Calculated properties

PET-OMat-S (machine-learned potential) gives Al₄Zr₅Y [#123] (remark: without LO-TO splitting) a highest optical phonon frequency at Γ of 284 cm^-1. DFT (PBEsol) predicts that MoZr₃Hf₂N₆ [#189] (remark: without LO-TO splitting) has a highest optical phonon frequency at Γ of 654 cm^-1. DFT (PBEsol) predicts that Pb2Zn2S3Te [R3m] (on the lattice of Cd2Zn2S3Te) (remark: without LO-TO splitting) has a highest optical phonon frequency at Γ of 369 cm^-1. DFT-LDA predicts that SnZrSSe₃ [#156] (remark: without LO-TO splitting) has a highest optical phonon frequency at Γ of 301 cm^-1. r2SCAN meta-GGA gives YGaAl3N5 [Imm2] (on the lattice of InGaAl3N5) (remark: without LO-TO splitting) a highest optical phonon frequency at Γ of 826 cm^-1. r2SCAN+D3(BJ) predicts that AuGdSTe [#166] (remark: without LO-TO splitting) has a highest optical phonon frequency at Γ of 276 cm^-1. DFT (PBEsol) predicts that CdZn3Se3Te [R3m] (on the lattice of MgZn3Se3Te) (remark: without LO-TO splitting) has a highest optical phonon frequency at Γ of 237 cm^-1. DFT (PBEsol) gives MgBaO₂ [#129] (external pressure of 4 GPa) (remark: without LO-TO splitting) a highest optical phonon frequency at Γ of 581 cm^-1. HSE06 hybrid DFT predicts that PdPtMn₂ [#123] (remark: not the ground state; without LO-TO splitting) has a highest optical phonon frequency at Γ of 233 cm^-1. r2SCAN meta-GGA predicts that ZrSi₂C₃ [#44] (remark: without LO-TO splitting) has a highest optical phonon frequency at Γ of 798 cm^-1. rVV10 predicts that HgCN₂ [#14] (biaxially strained by +3% in the (010) plane, cell otherwise fixed) (remark: without LO-TO splitting) has a highest optical phonon frequency at Γ of 2031 cm^-1. HSE06 hybrid DFT gives ordered CuGaSe₁.₅S₀.₅ [#5] (external pressure of 4 GPa) (remark: without LO-TO splitting) a highest optical phonon frequency at Γ of 361 cm^-1. DFT (PBEsol) gives WNb₅C₃N₃ [#156] (remark: without LO-TO splitting) a highest optical phonon frequency at Γ of 738 cm^-1. r2SCAN meta-GGA predicts that ordered CuAlSe₀.₅S₀.₅Te [#5] (ε_[010] = -1.5%, uniaxial) (remark: without LO-TO splitting) has a highest optical phonon frequency at Γ of 385 cm^-1. r2SCAN meta-GGA predicts that CoAgCuBr₄ [#82] (ε_[110] = -1.5%, uniaxial) (remark: without LO-TO splitting) has a highest optical phonon frequency at Γ of 233 cm^-1. DFT-LDA gives TaS2 [R-3m] (-1.6% biaxial strain in the (0001) plane) (remark: without LO-TO splitting) a highest optical phonon frequency at Γ of 390 cm^-1. In the lab, unstrained TaS2 (2H, P63/mmc) shows a highest zone-centre phonon of 404 cm⁻¹ (single crystal, 300 K, Raman spectroscopy). r2SCAN meta-GGA gives TaCs₂SCl₅ [#107] (remark: without LO-TO splitting) a highest optical phonon frequency at Γ of 471 cm^-1. r2SCAN meta-GGA predicts that Ti₂Mg₂SrO₇ [#44] (ε_[100] = -2%, uniaxial) (remark: without LO-TO splitting) has a highest optical phonon frequency at Γ of 775 cm^-1. HSE12 gives Al₂Pd [#225] (strained +6.75% in shear between [110] and [001]) (remark: without LO-TO splitting) a highest optical phonon frequency at Γ of 284 cm^-1. HSE06 hybrid DFT predicts that InAl₄CuO₈ [#160] (remark: without LO-TO splitting) has a highest optical phonon frequency at Γ of 762 cm^-1. PET-OMat-S (machine-learned potential) predicts that ordered YAgZn₀.₅Hg₀.₅Ga₂ [#21] (remark: without LO-TO splitting) has a highest optical phonon frequency at Γ of 255 cm^-1. PET-OMat-S (machine-learned potential) gives Sr₂Se₃ [#109] (external pressure of 3 GPa) (remark: without LO-TO splitting) a highest optical phonon frequency at Γ of 213 cm^-1. DFT (PBEsol) gives Si [#11] (external pressure of 2 GPa) (remark: without LO-TO splitting) a highest optical phonon frequency at Γ of 554 cm^-1. As measured, Si (Fd-3m) at ambient pressure has a highest zone-centre phonon of 520 cm⁻¹ (Raman scattering). r2SCAN meta-GGA gives RuW₃ [#71] (remark: without LO-TO splitting) a highest optical phonon frequency at Γ of 213 cm^-1.